Computed values

| compound | space group | system | method | remark | result | experiment |
|---|---|---|---|---|---|---|
| beryllia | I4/m | - | r²SCAN0 | - | calculated band gap 9.41 eV | BeO (wurtzite, P63mc): band gap = 10.6 eV |
| Ca2AuIn3 | Cm | - | r²SCAN | - | density of states within about 0.2 eV of the Fermi level 0.354 states/eV per atom; Drude plasma energy (mean over directions) 4.002 eV; resistivity times mean free path, ρλ (mean over directions) 22.46 10⁻¹⁶ Ω m² | - |
| L12 FePt3 | - | (001) in-plane biaxial strain of -0.8% | HSE | not the ground state | volume 14.6 Å³ per atom | unstrained FePt3 (Pm-3m): volume = 14.42 Å³/atom (diffraction) |
| Sc2SiTe | R-3m | -1% biaxial strain in the (10-10) plane | PET-OMat-S (machine-learned potential) | - | lowest optical phonon at the zone centre (negative if imaginary) 136.2 cm⁻¹ | - |
| double perovskite strontium aluminum tantalate | - | (110) in-plane biaxial strain of +2% | r²SCAN | - | static permittivity 28.1 | unstrained Sr2AlTaO6 (Fm-3m): static permittivity = 12 |
| Ba2ScAuO4 | P4/mmm | - | r²SCAN+D3(BJ)-ATM | - | energy of formation -2.80 eV per atom | - |
| Nb10SnPb | C2/m | - | HSE | - | volume 18.5 Å³ per atom | - |
| HfPdGe | P-6m2 | - | r²SCAN | - | energy of formation -0.74 eV per atom | - |
| Hf2PtAl3 | Cmmm | fixed Ti2PtAl3 cell | GGA-PBEsol | - | density of states within about 0.2 eV of the Fermi level 0.512 states/eV per atom | - |
| Na2Li4PSb | Pmm2 | - | optPBE-vdW | - | volume 20.8 Å³ per atom | - |
| AuCu2PSe4 | I-42m | - | GGA-PBEsol | - | energy of formation -0.07 eV per atom | - |
| NbWRuCu | Pmm2 | - | PET-OMat-S (machine-learned potential) | without LO-TO splitting | top optical phonon 239 cm⁻¹ | - |
| CaMgNb2B8 | Immm | - | GGA-PBEsol | - | energy of formation -0.55 eV per atom | - |
| ZnBiP | I212121 | - | r²SCAN | - | energy of formation 0.02 eV per atom | - |
| CaNiCuSi | P63mc | - | PET-OMat-S (machine-learned potential) | - | shear modulus (Hill average) 39.43 GPa; Young's modulus (Hill average) 100.9 GPa; elastic constant C11 188.8 GPa; elastic constant C12 68.34 GPa; elastic constant C13 29.00 GPa; elastic constant C33 102.3 GPa | - |
| CuNCO | Cmcm | - | SCAN+rVV10 | - | energy of formation 0.32 eV per atom | - |
| NaAlSe2 | C2/c | (001) in-plane biaxial strain of -0.8% | PET-OMat-S+D3(BJ) (machine-learned potential) | doubtful: it relaxed to a cell whose proportions differ from the given one's by over 8% | lowest optical phonon at the zone centre (negative if imaginary) 80.95 cm⁻¹ | - |
| SrCuSF | P4/nmm | - | r²SCAN | without LO-TO splitting | top optical phonon 328 cm⁻¹ | - |
| RbK2ReO4 | I-4 | at 10 gigapascals | r²SCAN | - | change in volume -18.20 % | - |
| LiFeF4 | Cmmm | - | WC | - | net moment 0.00 μB per atom | - |
| Mg2SiGeSe6 | R3 | - | r²SCAN | - | density 4.726 g/cm³; mean distance to the nearest neighbour 2.516 Å; lattice constant a 6.485 Å; lattice constant c 18.03 Å; mean distance from the Si site to its 6 nearest neighbours 2.474 Å | - |
| SrCa2P2 | P-3m1 | - | r²SCAN | - | volume 28.6 Å³ per atom | - |
| ZrRh2Cu | Fm-3m | - | GGA-PBEsol | - | elastic constant C44 89.00 GPa; Drude plasma energy (mean over directions) 4.051 eV; resistivity times mean free path, ρλ (mean over directions) 10.87 10⁻¹⁶ Ω m²; Poisson's ratio (Hill average) 0.393 | - |
| RbK2ScCl6 | R-3 | - | HSE | - | calculated smallest direct gap 5.915 eV | - |